Simulation summary

| formula | symmetry | system | observed | method | volume [Å³/atom] |
|---|---|---|---|---|---|
| Ca₂N | R-3m | - | volume = 24.02 Å³/atom (298 K, diffraction) | PET-OMAD-S (machine-learned potential) | 24.8 |
| LiHNb₂O₆ | R3 | - | - | PBEsol | 9.6 |
| TaTi₃HfN₅ | R3m | - | - | SevenNet-l3i5 (machine-learned potential) | 10.3 |
| VN | P6₃mc | ε_biax = +0.5% in the (0001) plane | unstrained VN (Fm-3m): volume = 8.82 Å³/atom (293 K, diffraction) | PET-MAD-S 1.6 (machine-learned potential) | 10.7 |
| Ge₃Sn₃Si₂ | Cm | under an applied pressure of 3 GPa | - | vdW-DF2 | 29.9 |
| Ta₃Al₃N₈ | Pm | ε_biax = -1.5% in the (001) plane | - | PBEsol | 13.1 |
| Ta2MoRu3Si3 | Amm2 | - | - | rev-vdW-DF2 | 14.5 |
| InScY₂N₄ | C2/m | - | - | PET-MAD-S 1.6+D3(BJ) (machine-learned potential) | 13.1 |
| C15 ZrV2 | Fd-3m | +2.4% biaxial strain in the (001) plane | unstrained ZrV2 (Fd-3m): volume = 17.09 Å³/atom (diffraction) | PBEsol | 16.1 |
| ScPS₄ | I-4 | - | - | PBEsol | 22.0 |
| wurtzite AlP | P6₃mc | ε_biax = -1% in the (0001) plane | - | MACE-MPA-0 (machine-learned potential) | 20.5 |
| Zn₃K₂N₂Te | P6/mmm | - | - | MACE-MPA-0 (machine-learned potential) | 26.3 |
| SnHfS₂Se₂ | P3m1 | under an applied pressure of 1 GPa | - | MACE-MPA-0+D3(BJ) (machine-learned potential) | 22.7 |
| AsSbSeTe2 | R3m | - | - | PBE+D3(BJ) | 27.5 |
| FePtNi2 | P2/m | +2.25% biaxial strain in the (010) plane | - | MACE-MPA-0 (machine-learned potential) | 12.8 |
| HfPd5 | F-43m | - | - | MACE-MPA-0 (machine-learned potential) | 16.7 |
| PtPdSi2 | Pm | - | - | PBEsol | 14.7 |
| Ga4PAs2Sb | R3m | - | - | PET-OMAD-S (machine-learned potential) | 23.4 |
| stannite-type SnZnCu₂S₄ | - | - | SnZnCu2S4 (I-4): volume = 20.02 Å³/atom (293 K, diffraction) | PBEsol | 19.4 |
| TaSn | P63/mmc | - | - | rev-vdW-DF2 | 27.8 |
| W₃Nb₂ | Fmmm | ε_biax = +1.5% in the (001) plane | - | PET-MAD-S 1.6 (machine-learned potential) | 17.0 |
| rocksalt ScN | Fm-3m | - | volume = 10.94 Å³/atom (diffraction) | WC | 11.2 |
| Al₂PSb | R3m | - | - | r2SCAN | 24.8 |
| anatase TiO₂ | I4₁/amd | ε_biax = -2% in the (110) plane | unstrained TiO2 (I41/amd): volume = 11.36 Å³/atom (diffraction) | Buckingham (force field) | 11.1 |